{"formula": "In2SSe2", "sg": "P-3m1", "case": "-2% isotropic strain within the (0001) plane", "xc": "r2SCAN+D3(BJ)", "a [angstrom]": 3.827, "unit-cell parameter c [angstrom]": 9.543, "ρ [g/cm³]": 5.758, "average nearest-neighbour interatomic distance [angstrom]": 2.654, "distance from indium to the closest atom in its first coordination shell [angstrom]": 2.609, "maximum distance from In to its first-shell neighbors [angstrom]": 2.832}
{"formula": "SiSn", "sg": "P63mc", "case": "+0.5% biaxial strain in the (0001) plane", "xc": "TPSS", "total energy per atom referenced to zero strain [meV/atom]": 0.606, "half-trace of the in-plane stress tensor (compression negative) [GPa]": 0.681}
{"formula": "ScAg2Cd", "sg": "Fm-3m", "xc": "PET-OMAD-S (machine-learned potential)", "lowest Γ-point phonon frequency excluding acoustic modes (imaginary reported as negative) [1/cm]": 97.61}
{"formula": "Hf2Ni3Si", "sg": "P6_3/mmc", "xc": "PBE", "net spin moment [μB per atom]": 0.00}
{"formula": "FeBr2 (ferrous bromide)", "case": "two-dimensional crystal", "xc": "r2SCAN", "remark": "without LO-TO splitting", "highest optical phonon frequency at Γ [1/cm]": 233}
{"formula": "NbSnS4", "sg": "P-3m1", "xc": "r2SCAN+D3(BJ)", "heat of formation [eV/atom]": -0.87}
{"formula": "Cd2TeSe", "sg": "Cm", "case": "+3% strain along the [010] axis, no transverse cell relaxation", "xc": "PBE", "theoretical minimum direct band gap [eV]": 0.362}
{"formula": "W2Co3Ag", "sg": "R-3m", "case": "on the lattice of Ti2Co3Ag", "xc": "optB88-vdW", "mean density of states in a window of roughly ±0.2 eV centred on E_F [states/eV per atom]": 1.536, "spin polarisation near the Fermi level [%]": -31.04, "highest spin moment of any atom [Bohr magnetons]": 1.423}
{"formula": "GeZnO2", "sg": "P3m1", "xc": "SevenNet-l3i5 (machine-learned potential)", "remark": "doubtful: it relaxed to a cell whose proportions differ from the given one's by over 8%; without LO-TO splitting", "highest optical phonon frequency at Γ [1/cm]": 495}
{"formula": "NiCu2Zn", "sg": "P4/mmm", "case": "under uniaxial strain of +3% in the [001] direction", "xc": "PBE", "lowest Γ-point phonon frequency excluding acoustic modes (imaginary reported as negative) [1/cm]": 150.0}
{"formula": "LiAg", "sg": "Cmcm", "xc": "PW91", "mean density of states in a window of roughly ±0.2 eV centred on E_F [states/eV per atom]": 0.276, "mean Fermi speed [10⁵ m/s]": 9.518}
{"formula": "L12 Fe3Ni", "xc": "PBEsol", "remark": "doubtful", "ρ [g/cm³]": 8.908, "average nearest-neighbour interatomic distance [angstrom]": 2.461, "a [angstrom]": 3.481, "average Ni-site bond length (12 nearest neighbors) [angstrom]": 2.461}
{"formula": "CdSnS2", "sg": "R3m", "case": "+1.5% strain along the [1-100] axis, no transverse cell relaxation", "xc": "PBE+D3(BJ)", "reciprocal of the direction-averaged inverse hole effective mass [mₑ]": 0.469, "total energy per atom referenced to zero strain [meV/atom]": 0.680, "uniaxial stress (+ tensile, − compressive) [GPa]": 0.726}
{"formula": "delta-molybdenum mononitride", "sg": "P6_3mc", "case": "under uniaxial strain of +3.6% in the [0001] direction", "xc": "PBEsol", "a [angstrom]": 5.626, "unit-cell parameter c [angstrom]": 5.833, "ρ [g/cm³]": 9.137, "average nearest-neighbour interatomic distance [angstrom]": 2.146, "distance from nitrogen to the closest atom in its first coordination shell [angstrom]": 2.126, "maximum distance from N to its first-shell neighbors [angstrom]": 2.243, "expt.": "unstrained MoN (hexagonal): density 9.18 g/cm³ (theoretical (full) density); unstrained MoN (hexagonal, N superlattice, P63mc): a = 5.725, c = 5.608 Å"}
{"formula": "Ta3HfC2", "sg": "P6_3/mmc", "xc": "AM05", "heat of formation [eV/atom]": -0.49}
{"formula": "w-boron nitride", "sg": "P6_3mc", "case": "-0.75% isotropic strain within the (0001) plane", "xc": "PBEsol", "total energy per atom referenced to zero strain [meV/atom]": 2.519, "half-trace of the in-plane stress tensor (compression negative) [GPa]": -8.429}
{"formula": "Sb", "sg": "Pm-3m", "case": "started as Pm-3m", "xc": "PBEsol", "remark": "doubtful", "mean density of states in a window of roughly ±0.4 eV centred on E_F [states/eV per atom]": 0.494}
{"formula": "MgZnTe2", "sg": "P-4m2", "xc": "PBEsol", "heat of formation [eV/atom]": -0.59}
{"formula": "InNaO", "sg": "P4/mmm", "case": "+1.5% isotropic strain within the (001) plane", "xc": "PBE", "average volume per atom [Å3/atom]": 18.0}
{"formula": "Ba2AlTaO6 (barium aluminum tantalate)", "sg": "P4/mmm", "xc": "PBEsol", "a [angstrom]": 3.997, "unit-cell parameter c [angstrom]": 7.997, "ρ [g/cm³]": 7.519, "average nearest-neighbour interatomic distance [angstrom]": 2.130, "distance from tantalum to the closest atom in its first coordination shell [angstrom]": 1.972, "maximum distance from Ta to its first-shell neighbors [angstrom]": 1.999}
{"formula": "CuGaSTe", "sg": "I2_12_12_1", "case": "-1.6% isotropic strain within the (010) plane", "xc": "PBE", "total energy per atom referenced to zero strain [meV/atom]": 2.869, "half-trace of the in-plane stress tensor (compression negative) [GPa]": -1.194}
{"formula": "AuI (gold monoiodide)", "sg": "P6_3mc", "xc": "PBE", "heat of formation [eV/atom]": 0.00, "expt.": "AuI (P42/ncm): formation enthalpy 0 eV/atom (powder, 298.15 K, evaluated thermochemical table)"}
{"formula": "ZrTa2N3", "sg": "P-3m1", "xc": "PET-OMAD-S (machine-learned potential)", "Hill shear modulus [GPa]": 111.3, "E_VRH [GPa]": 295.8, "C11 [GPa]": 430.3, "C12 [GPa]": 183.8, "C13 [GPa]": 255.1, "C33 [GPa]": 353.3}
{"formula": "Li2AgCl3", "sg": "Immm", "xc": "PBEsol", "lowest Γ-point phonon frequency excluding acoustic modes (imaginary reported as negative) [1/cm]": 44.77, "⟨ε_∞⟩": 3.745, "n_∞ (orientational average)": 1.935}
{"formula": "TbRhSi3", "sg": "I4mm", "case": "+1.5% biaxial strain in the (001) plane, other dimensions held", "xc": "PBE", "net spin moment [μB per atom]": 1.16}
{"formula": "Ta3NbN4O4", "sg": "Cm", "case": "-3% biaxial strain in the (100) plane", "xc": "PBEsol", "remark": "doubtful", "reciprocal of the direction-averaged inverse hole effective mass [mₑ]": 1.139}
{"formula": "HfNb4N5", "sg": "Immm", "xc": "PBE", "mean density of states in a window of roughly ±0.2 eV centred on E_F [states/eV per atom]": 0.349}
{"formula": "LaAlO3 (lanthanum aluminum oxide)", "sg": "I4/mcm", "case": "+3% strain along the [001] axis, no transverse cell relaxation", "xc": "PBE", "remark": "without LO-TO splitting", "highest optical phonon frequency at Γ [1/cm]": 697}
{"formula": "Ba4BiAsSb2O12", "sg": "I4/mmm", "case": "under uniaxial strain of +1% in the [001] direction", "xc": "PBEsol", "mean lateral strain ε_lat [%]": -0.215}
{"formula": "Ga3TeSeS", "case": "two-dimensional crystal, biaxially strained in plane by +0.75%", "xc": "LDA", "ionization energy [eV]": 5.85}
{"formula": "NiO8Cl2", "case": "sheet", "xc": "PBEsol", "E_vac − E_CBM [eV]": 6.28}
{"formula": "Fe6PtNi", "sg": "P4/mmm", "xc": "TPSS", "net spin moment [μB per atom]": 2.14}